Computed values

Q: What does PBEsol give for Ni$_{2}$Co$_{3}$Pd$_{2}$ [C2/m, no. 12]?
A: The average DOS within approximately ±0.2 eV of the Fermi level is 1.061 states/eV per atom, the spin polarization around the Fermi energy is -74.68 % and the largest local magnetic moment (spin contribution) is 1.850 μ_B.

Task: estimate the PBEsol result for FePt$_{3}$Ni$_{8}$ [P2/m, no. 10] (+1.5% isotropic strain within the (100) plane).
Answer: total magnetic moment per atom 0.75 μB/atom

Q: What does WC give for cubic perovskite BaNbO3 [Pm-3m] (+2% biaxial strain in the (110) plane)?
A: The calculated band gap E$_{g}$ is 0.00 eV.

Q: What does PBEsol give for ZnGaSnBi3 [Imm2]?
A: The atomic volume is 33.4 Å3/atom.

Task: estimate the MACE-MPA-0 (machine-learned potential) result for CrGaF$_{6}$ [R$\bar{3}$, no. 148].
Answer: single-crystal elastic constant C44 64.73 GPa, Poisson's ratio (Voigt–Reuss–Hill average) 0.056, longitudinal wave speed c$_{L}$ in a polycrystal 5.113 km s⁻¹, v$_{t}$ (polycrystal) 3.507 km s⁻¹ and Debye characteristic temperature from elastic data 484.2 K

Q: What does PBEsol give for BaSiAs$_{2}$O$_{8}$ [C2/m, no. 12]?
A: The calculated band gap E$_{g}$ is 3.32 eV.

Task: estimate the MACE-MPA-0 (machine-learned potential) result for UCuSb [P6$_{3}$/mmc, no. 194].
Answer: min. optical phonon freq. at Γ (imag. as negative) 43.48 1/cm

Measurements on NiTiO3 (R-3) find a saturation moment per atom of 0.446 μB (in a saturating field, 1.5 K, pulsed-field magnetisation).
Task: estimate the HSE06 result for ilmenite nickel titanium oxide [R$\bar{3}$, no. 148].
Answer: total magnetic moment per atom 0.00 μB/atom

Task: estimate the r2SCAN+SOC result for Hf$_{2}$RuAl$_{3}$ [P6$_{3}$/mmc, no. 194].
Answer: average DOS within approximately ±0.4 eV of the Fermi level 0.671 states/eV per atom

Q: What does r²SCAN give for LaCe$_{2}$Fe$_{3}$Ge$_{9}$ [Fmm2, no. 42] (+1.5% isotropic strain within the (001) plane)?
A: The average DOS within approximately ±0.4 eV of the Fermi level is 1.217 states/eV per atom, the strain-induced change in total energy is 5.079 meV atom⁻¹ and the mean in-plane stress σ$_{∥}$ (positive = tensile) is 2.824 GPa.

Task: estimate the PBE0 result for Li$_{5}$HCl$_{4}$ [I4/mmm, no. 139].
Answer: calculated E$_{g}$^dir 6.569 eV

Task: estimate the r²SCAN result for TiCo$_{2}$B$_{4}$ [Immm, no. 71].
Answer: formation energy per atom -0.59 eV per atom

Task: estimate the PBEsol result for NaSnH [P2$_{1}$/m, no. 11].
Answer: atomic volume 20.9 Å3/atom

Q: What does HSE06+BSE give for Pb$_{2}$CaB$_{6}$O$_{12}$ [R$\bar{3}$, no. 148] (-2.25% isotropic strain within the (0001) plane)?
A: The binding energy of the lowest zero-momentum exciton is 0.826 eV and the refractive index at 589 nm including excitonic effects is 1.996.

Q: What does AM05 give for Zr$_{8}$Cu$_{2}$AsP [P4/m, no. 83]?
A: The average DOS within approximately ±0.4 eV of the Fermi level is 0.922 states/eV per atom.

Task: estimate the PET-OMat-S (machine-learned potential) result for Al$_{6}$BP$_{7}$ [R3m, no. 160].
Answer: compression modulus 87 GPa